Calculated properties

vdW-DF2 gives orthorhombic CaPbSn4 (Immm, no. 71) (remark: doubtful: it includes the strain energy of another functional's geometry) a formation energy of -0.03 eV/atom.
hybrid DFT (HSE06) predicts that tetragonal GeS2 (I-42d, no. 122) (uniaxially strained by -1.5% along [001]) has a mean transverse strain of 0.784 %.
HISS predicts that hexagonal FeCo4Pt (P6/mmm, no. 191) (under +1.5% shear between [0001] and [11-20]) has a density of states within about 0.2 eV of the Fermi level of 0.257 states/eV per atom, a spin polarisation near the Fermi level of -21.33 % and a largest spin moment on one atom of 3.370 μB.
N12 predicts that monoclinic MgAg2MnO4 (P2/m, no. 10) ((001) biaxial strain, ε = -1.5%) has a largest spin moment on one atom of 2.633 μB, an energy relative to the unstrained cell of 4.808 meV/atom and a mean in-plane stress, positive in tension of -4.156 GPa.
DFT (LDA) predicts that monoclinic Cs2CdSbH (P21/m, no. 11) (remark: doubtful: it includes the strain energy of another functional's geometry) has a formation energy of -0.37 eV/atom.
PET-OMat-S (machine-learned potential) predicts that hexagonal TiPd7 (P-6m2, no. 187) has a shear modulus (Hill average) of 53.16 GPa, a Young's modulus (Hill average) of 144.6 GPa, an elastic constant C11 of 248.2 GPa, an elastic constant C12 of 137.3 GPa, an elastic constant C13 of 125.7 GPa and an elastic constant C33 of 280.8 GPa.
DFT-PBEsol gives Sr2ZrTaO6 (Fm-3m) (-1.5% uniaxial strain along [110], other dimensions held) a density of states within about 0.2 eV of the Fermi level of 0.187 states/eV per atom, an energy relative to the unstrained cell of 2.756 meV/atom and a uniaxial stress, positive in tension of -4.421 GPa.
r²SCAN+rVV10 gives rhombohedral GeSi2C2 (R3m, no. 160) a computed band gap of 0.00 eV.
DFT-PBEsol gives rhombohedral In3AlAs4 (R-3m, no. 166) (in the In3AlP4 lattice) (remark: doubtful) a density of states within about 0.2 eV of the Fermi level of 0.430 states/eV per atom.
rigid-ion Morse (force field) predicts that rock-salt SrO (Fm-3m, no. 225) ((110) biaxial strain, ε = +3%) has a volume of 17.7 Å³/atom. As measured, unstrained SrO (Fm-3m) has a volume of 14.99 Å³/atom (diffraction).
DFT (r2SCAN) predicts that a 2D sheet of GeSeTe (biaxially strained in plane by -1%) (remark: without LO-TO splitting) has a highest zone-center phonon of 248 cm-1.
r²SCAN+rVV10 gives Zr4Ir4Si3Ge (Pm) a formation energy of -1.15 eV/atom.
DFT-PBEsol predicts that tetragonal Sc2Cu9Ga (P4/mmm, no. 123) has a formation energy of -0.08 eV/atom.
EV93 predicts that trigonal Mg2Hg3ZnS6 (P3m1, no. 156) (at 0.5 GPa) has a computed band gap of 1.09 eV.
AK13 gives orthorhombic SeOI2 (Pmmn, no. 59) an electron effective mass of 0.42 m_e.
PET-MAD-S 1.6 (machine-learned potential) gives cubic CaH2 (Fm-3m, no. 225) ((001) biaxial strain, ε = -1%) a volume of 12.8 Å³/atom. When unstrained CaH2 (Pnma) is measured, the volume is 12.25 Å³/atom (150 K, diffraction).
hybrid DFT (HSE06) predicts that tetragonal MnRh5Cu2 (I4/mmm, no. 139) (remark: doubtful: it includes the strain energy of another functional's geometry) has a formation energy of -0.05 eV/atom.
DFT (LDA) gives rhombohedral RbIF6 (R-3m, no. 166) a volume of 16.3 Å³/atom.
hybrid DFT (HSE06) gives PtGeTe (Pca21) a computed smallest direct gap of 0.838 eV and a hole mass (harmonic mean over directions) of 0.200 m_e.
DFT (r2SCAN) predicts that trigonal In2Al6Sb5As3 (P3m1, no. 156) has a density of 4.486 g/cm³, a mean distance to the nearest neighbour of 2.598 Å, a lattice constant a of 4.297 Å, a lattice constant c of 28.36 Å and a mean distance from the Sb site to its 4 nearest neighbours of 2.678 Å.
DFT (r2SCAN) gives monoclinic SbAs3Te6 (P21/m, no. 11) an electron effective mass of 0.22 m_e.
DFT-PBEsol gives tetragonal CoPtNi2Si4 (I4mm, no. 107) a volume of 11.9 Å³/atom.
SevenNet-l3i5 (machine-learned potential) gives Ba2CaRu3O9 (R-3m) a bulk modulus of 106 GPa.
optB88-vdW gives B2 WMo ((001) biaxial strain, ε = +2%) (remark: without LO-TO splitting) a highest zone-center phonon of 163 cm-1.